First-principles data

## layered LiTiO2 (R-3m), Zn substituting for Li, 1 in 7
GGA-PBEsol results
energy of substitution: 3.2 eV

## monoclinic Ga$_2$AlInSc$_4$N$_8$ (P2/m)
rev-vdW-DF2 results
remark: doubtful: it includes the strain energy of another functional's geometry
formation enthalpy: -1.2 eV/atom

## monoclinic FeCo (P2$_1$/m)
MEAM (force field) results
average volume per atom: 11 Å³/atom
experiment: FeCo (Pm-3m): volume 11.66 Å³/atom (diffraction)

## InGaSb2 (Cm)
GGA-PBE results
formation enthalpy: -0.1 eV/atom

## tetragonal TiHfSr$_2$O$_6$(100) surface (I4/m), 5.6 Å thick
GGA-PBEsol results
CBM depth below vacuum: 1.8 eV

## orthorhombic ZnHg$_2$Te$_3$(010) surface (Imm2), 6.7 Å thick
r²SCAN results
average nearest-neighbor distance ⟨d$_{NN}$⟩: 2.701 Å
film thickness measured between the outermost atomic centers: 4.684 Å
minimum interatomic distance: 2.649 Å

## rock salt TaC(110) surface (Fm$\bar{3}$m), 11.1 Å thick
GGA-PBEsol results
density of states N(E) averaged over approximately E$_F$ ± 0.2 eV: 0.373 states/eV per atom

## 6H-ZnS (P63mc), (10-10) surface, 7.7 Å film
HSE06@PBE results
ionization potential (IP): 5.8 eV
experiment: ZnS (phase not stated): ionisation energy 7.5 eV (photothreshold)

## H4FeMnO4 (P2/m), Ga substituting for Mn, 1 in 4
DFT-LDA results
remark: not the ground state; doubtful: it includes the strain energy of another functional's geometry
energy of substitution: -0.6 eV

## γ-ZnCl$_2$, 2D slab, number of layers: 3
PBE+D3(BJ) results
CBM depth below vacuum: 3.7 eV

## monoclinic TeSe(100) surface (C2), 11.1 Å thick
GGA-PBEsol results
surface formation energy: 0.5 J/m2

## trigonal NiPt$_2$(0001) surface (P$\bar{3}$m1), 6.5 Å thick
GGA-PBEsol results
net magnetization: 0.5 μB per atom

## rhombohedral AlMg(10$\bar{1}$0) surface (R$\bar{3}$m), 4.4 Å thick
DFT-LDA results
remark: doubtful
density of states N(E) averaged over approximately E$_F$ ± 0.2 eV: 0.490 states/eV per atom

## In2Al5AsSbP5 (Cm)
GGA-PBEsol results
orientationally averaged effective hole mass (harmonic average): 0.366 m_e
mixing enthalpy with respect to P1 In$_2$Al$_5$AsSb$_6$ and P1 In$_2$Al$_5$AsP$_6$: 19.30 meV/atom

## monoclinic SnPb$_2$Hg(010) surface (Cm), 3.4 Å thick
GGA-PBEsol results
surface formation energy: 0.5 J/m2

## orthorhombic Zr$_2$TiHfO$_8$ (C222), neutral O vacancy (next to 1 Ti and 2 Zr), 36-atom simulation cell, with respect to the elemental phases
SevenNet-l3i5 (machine-learned potential) results
energy of formation: 5.6 eV

## trigonal VNb$_2$Ta$_3$N$_6$ (P321)
PET-OMAD-S (machine-learned potential) results
elastic stiffness constant C$_{44}$: 187.9 GPa
maximum phonon frequency at Γ (simulation cell): 691.6 cm-1
mixing enthalpy with respect to P321 TaNbN$_2$ and P321 TaVN$_2$: -4.431 meV/atom

## ZrNb2CN2 (I4/mmm), neutral Zr vacancy, 30-atom cell
GGA-PBEsol results
density of states N(E) averaged over approximately E$_F$ ± 0.4 eV: 0.334 states/eV per atom

## As2SeS2 (Cm)
PET-MAD-S 1.6+D3(BJ) (machine-learned potential) results
Hill shear modulus: 17.78 GPa
VRH Young's modulus: 42.33 GPa
maximum phonon frequency at Γ (simulation cell): 343.9 cm-1
mixing enthalpy with respect to C2/m As$_2$Se$_3$ and C2/m As$_2$S$_3$: 10.54 meV/atom
VRH Poisson's ratio: 0.191

## beta-Si3N4 (P63/m), (0001) surface, 4.4 Å film
HSE06@PBE results
theoretical bandgap: 2.7 eV
experiment: bulk Si3N4 (amorphous): band gap 5.0 eV (stoichiometric)

## trigonal Cu$_2$Co(0001) surface (P$\bar{3}$m1), 12.7 Å thick
WC results
density of states N(E) averaged over approximately E$_F$ ± 0.2 eV: 0.895 states/eV per atom
spin polarization near E$_F$: -60.24 %
highest spin moment of any atom: 1.625 μB

## tetragonal Mn$_7$VN$_2$ (P4/mmm)
MACE-MPA-0 (machine-learned potential) results
formation enthalpy: -0.3 eV/atom

## tetragonal BiOI (P4/nmm), Sn on the Bi site, 1 in every 8 substituted
DFT-LDA results
remark: doubtful: it includes the strain energy of another functional's geometry
energy of substitution: 0.5 eV

## trigonal Pt$_2$HfS$_6$ (P$\bar{3}$1m), 2D slab, number of layers: 2
PBE+D3(BJ) results
theoretical minimum direct energy gap: 1.303 eV